{"compound": "2H-ScCuO2", "space_group": "P63/mmc", "system": "-3% uniaxial strain along [1-100], other dimensions held", "method": "HSE12", "calculated band gap E_g [eV]": 4.0, "expt.": "unstrained ScCuO2 (phase not stated): optical gap = 3.3 eV"}
{"compound": "cubic ScN", "system": "+3% biaxial strain in the (110) plane", "method": "OFR2", "calculated band gap E_g [eV]": 0.0, "expt.": "unstrained ScN (Fm-3m): band gap = 0.9 eV"}
{"compound": "ZnCrF6", "space_group": "R-3", "system": "+2.4% uniaxial strain along [0001]", "method": "DFT-HSE06", "calculated band gap E_g [eV]": 3.2}
{"compound": "cesium calcium cadmium sulfide Cs2CaCd2S4", "space_group": "C2/m", "method": "B1WC", "calculated band gap E_g [eV]": 2.9}
{"compound": "magnesium zinc oxide MgZnO2", "space_group": "P4/nmm", "system": "at 1.5 GPa", "method": "HLE17", "calculated band gap E_g [eV]": 3.3, "expt.": "Mg0.5Zn0.5O (alloy): band gap = 4.5 eV (film, metastable solid solution)"}
{"compound": "Sb2SO6", "space_group": "C2/c", "method": "DFT-HSE06", "calculated band gap E_g [eV]": 4.4}
{"compound": "orthorhombic tridymite (SiO2)", "space_group": "C2221", "system": "+0.5% biaxial strain in the (001) plane", "method": "DD-RSH-CAM", "calculated band gap E_g [eV]": 11.0, "expt.": "unstrained SiO2 (quartz, P3121): band gap = 9.0 eV (approximate)"}
{"compound": "AgAuCl4", "space_group": "C2/c", "system": "-2% biaxial strain in the (001) plane", "method": "SOGGA11-X", "calculated band gap E_g [eV]": 3.8}
{"compound": "SrLa2Ag intermetallic", "space_group": "P4mm", "method": "SG4", "calculated band gap E_g [eV]": 0.0}
{"compound": "strontium titanium fluoride SrTiF5", "space_group": "C2/c", "method": "evGW0@r2SCAN", "calculated band gap E_g [eV]": 6.0}
{"compound": "BN", "space_group": "Fmm2", "system": "+1.8% shear strain between [001] and [010]", "method": "DD-PBE0", "calculated band gap E_g [eV]": 5.5, "expt.": "unstrained BN (phase not stated): band gap = 6.4 eV (300 K, indirect)"}
{"compound": "PtCl3I", "space_group": "C2/m", "system": "+1.2% biaxial strain in the (001) plane", "method": "HSE06+D3(BJ)", "calculated band gap E_g [eV]": 1.2}
{"compound": "GePtS2Se2", "space_group": "Imm2", "method": "DFT-HSE06", "calculated band gap E_g [eV]": 1.1}
{"compound": "indium aluminum chloride InAlCl6", "space_group": "C2", "system": "+1% biaxial strain in the (001) plane", "method": "M06-SX", "calculated band gap E_g [eV]": 5.6}
{"compound": "zirconium tin selenide ZrSn2Se6", "space_group": "C2/m", "method": "DFT (LDA)", "calculated band gap E_g [eV]": 0.0}
{"compound": "Fe2CoPtNi2 intermetallic", "space_group": "P4mm", "system": "-2.4% biaxial strain in the (110) plane", "method": "PBEsol+DMFT", "calculated band gap E_g [eV]": 0.0}
{"compound": "Sr4Br3Cl5", "space_group": "Pm", "system": "+5.4% shear strain between [100] and [010]", "method": "r2SCAN+D3(BJ)", "calculated band gap E_g [eV]": 5.6}
{"compound": "beta-TaNO", "space_group": "P21/c", "system": "+0.8% biaxial strain in the (010) plane", "method": "WC", "calculated band gap E_g [eV]": 1.9, "expt.": "unstrained TaNO (P21/c): band gap = 2.5 eV"}
{"compound": "AuSnIn2 intermetallic", "space_group": "Pm", "method": "DFT-HSE06", "remark": "doubtful: it relaxed to a cell whose proportions differ from the given one's by over 8%", "calculated band gap E_g [eV]": 0.0}
{"compound": "Rh2Cl2IBr3", "space_group": "P1", "method": "rVV10", "calculated band gap E_g [eV]": 0.9}
{"compound": "gadolinium rubidium thallium sulfide Gd3Rb2TlS6", "space_group": "C2/m", "method": "B1WC", "calculated band gap E_g [eV]": 2.8}
{"compound": "HfZrTiTeS5", "space_group": "P1", "method": "PBEsol+DMFT", "calculated band gap E_g [eV]": 0.4}
{"compound": "beta-GaS", "space_group": "P63/mmc", "system": "+3% uniaxial strain along [11-20]", "method": "DD-PBE0", "calculated band gap E_g [eV]": 2.3, "expt.": "unstrained GaS (beta, hexagonal layered, P63/mmc): band gap = 2.62 eV (single crystal, 10 K, optical transmission)"}
{"compound": "pyrochlore Lu2V2O7", "space_group": "Fd-3m", "system": "+1.2% uniaxial strain along [110]", "method": "DFT-PBEsol", "calculated band gap E_g [eV]": 0.0}